C₁₀H₈BrN₃O₂ in P2₁/m, (001)-plane biaxial strain: +1% by TPSSh -> theoretical smallest direct gap 3.200 eV
Ag₂GeS₃ in Cm by DFT-HSE06 -> theoretical band gap 0.00 eV; vs experimental value: Ag2GeS3 (Cmc21): band gap = 1.98 eV (optical absorption edge)
Cs₄Ca₂Cl₄IBr₃ in Amm2, -1% uniaxial deformation along [010] by DFT-HSE06 -> theoretical smallest direct gap 5.476 eV, energy relative to the unstrained cell 0.372 meV/atom, uniaxial stress, positive in tension -0.277 GPa
Zn2Si2PSb2As in C2 by DFT-HSE06 -> theoretical smallest direct gap 1.100 eV
AuRhS₂ (gold rhodium sulfide) in P6₃/mmc by DFT-r2SCAN -> density 7.965 g/cm³, mean distance to the nearest neighbour 2.315 Å, lattice constant a 3.545 Å, lattice constant c 13.94 Å, mean distance from the S site to its 4 nearest neighbours 2.349 Å
Pb₂Te₂Se in Cmcm by DFT-r2SCAN (remark: doubtful: it relaxed to a cell whose proportions differ from the given one's by over 8%) -> volume 32.7 Å³/atom
GaAl₂N₂As in P3m1, (101̄0)-plane biaxial strain: +1.5% by DFT-HSE06 -> density of states within about 0.4 eV of the Fermi level 0.086 states/eV per atom
CdB₂O₄ in I4/m by PBEsol+D3(BJ) -> theoretical smallest direct gap 3.437 eV
BaMgAu₂Zn intermetallic in F222, F222-type ordering by DFT-r2SCAN -> volume 23.9 Å³/atom
Ta₅WMo₆ intermetallic in Immm by SevenNet-l3i5 (machine-learned potential) -> formation energy -0.21 eV/atom
Ta₇Mo intermetallic in R3̄m, +2.4% uniaxial deformation along [11̄00] by EAM (force field) -> volume 17.8 Å³/atom
Ni₇Si (nickel silicide) in P6̄m2 by DFT (LDA) -> net magnetic moment 0.22 μB/atom